Calculated properties

Formula & Space group & System & experimental value & Functional & Remark & Result \\
\hline
Ag2HgGeTe4 & I-42m & - & - & PET-OMat-S (machine-learned potential) & - & lowest ω_opt(Γ) (< 0 if imaginary) 24.32 1/cm \\
calcium platinum hydride CaPtH4 & Immm & - & - & DFT (PBEsol) & - & mean electronic dielectric constant ε∞ 6.959; directionally averaged long-wavelength refractive index 2.638 \\
LaGdLu2Co4Si4 & Imm2 & - & - & DFT (PBEsol) & - & total magnetic moment per atom 0.61 μB/atom \\
GeSi3 & P3m1 & - & - & DFT-LDA & - & volume 20.4 Å³ per atom \\
NaLiIn2Te4 & I-4 & - & - & r2SCAN+D3(BJ) & - & ε(0) 8.6 \\
Ca2La2IrRu3Sn4 & Fmm2 & - & - & DFT (PBEsol) & - & polycrystalline P-wave velocity 3.889 km/s; polycrystalline transverse sound velocity 2.071 km/s; Debye characteristic temperature from elastic data 239.9 K \\
InAl3P2SbAs & Cm & - & - & AM05 & - & harmonic average of the effective mass of holes over crystal directions 0.406 mₑ; maximum zone-centre vibrational frequency of the computational cell 386.4 1/cm \\
stannite-type Cu2ZnSiTe4 & - & - & - & r2SCAN+D4+SOC & - & volume 26.3 Å³ per atom \\
GeSiC2 & P-4m2 & under 10 GPa pressure & - & MACE-MPA-0+D3(BJ) (machine-learned potential) & - & volume 10.7 Å³ per atom \\
barium lanthanum yttrium oxide Ba3La2Y2O9 & R3 & - & - & MACE-MPA-0 (machine-learned potential) & - & E_form -3.25 eV per atom \\
Sr-Ni-Au-Cd compound SrNiAuCd & R3m & (11-20) biaxial strain, ε = +3% & - & PBEsol+DMFT & - & long-time d-shell moment in the paramagnet (maximum over sites) 0.112 μ_B; maximum equal-time d-shell moment 0.897 μ_B; quasiparticle mass enhancement 1.279 \\
pyrite-type SiO2 & Pa-3 & at 1.5 GPa & SiO2 (rutile (stishovite), P42/mnm) at ambient pressure: highest zone-centre phonon 967 cm⁻¹ (Raman scattering) & PBE0 & without LO-TO splitting & highest-frequency Γ mode without LO–TO splitting 847 1/cm \\
Co-Sn compound CoSn2 & I4/mcm & +3% uniaxial deformation along [110] & - & CHGNet 0.3.0 (machine-learned potential) & - & energy relative to the unstrained structure 1.465 meV/atom; uniaxial stress σ (positive in tension) 0.868 GPa \\
Mn-Ir compound MnIr3 & P4/mmm & (110) biaxial strain, ε = +1.5% & - & MS1 & not the ground state & total magnetic moment per atom 0.00 μB/atom \\
CrGe & P213 & +0.5% biaxial strain in the (001) plane & - & MACE-MPA-0 (machine-learned potential) & - & lowest ω_opt(Γ) (< 0 if imaginary) 107.6 1/cm \\
NiMgZn5 & P4/mmm & - & - & DFT (PBEsol) & without LO-TO splitting & highest-frequency Γ mode without LO–TO splitting 264 1/cm \\
hafnium tantalum niobium carbide HfTaNbC3 & P-3m1 & - & - & DFT (PBEsol) & - & E_form -0.80 eV per atom \\
SiC & P-6m2 & -0.5% uniaxial strain along [11-20] & - & DFT-LDA & - & energy relative to the unstrained structure 0.502 meV/atom; uniaxial stress σ (positive in tension) -2.424 GPa \\
vanadium lead oxide VPbO2 & R-3m & uniaxial strain ∥ [1-100]: +3%, transverse dimensions constant & - & HSE06 hybrid DFT & - & total magnetic moment per atom 0.49 μB/atom \\
titanium sulfide TiS & P-6m2 & sheared by +0.75% between the [1-100] and [0001] axes & - & HSE06 hybrid DFT & without LO-TO splitting & highest-frequency Γ mode without LO–TO splitting 397 1/cm \\
Pb4SnSe3Te2 & R3m & - & - & DFT (PBEsol) & - & lowest ω_opt(Γ) (< 0 if imaginary) 27.67 1/cm \\
zincblende MgSe & - & (110) biaxial strain, ε = +3% & unstrained MgSe (zinc blende, F-43m): band gap 4.05 eV (300 K) & TASK & - & calculated band gap Eg 4.69 eV \\
Nb2CSi & Imm2 & - & - & PET-MAD-S 1.6 (machine-learned potential) & without LO-TO splitting & highest-frequency Γ mode without LO–TO splitting 558 1/cm \\
lead cadmium selenide Pb6CdSe7 & I4/mmm & - & - & r2SCAN+rVV10 & - & effective mass of electrons 0.19 mₑ \\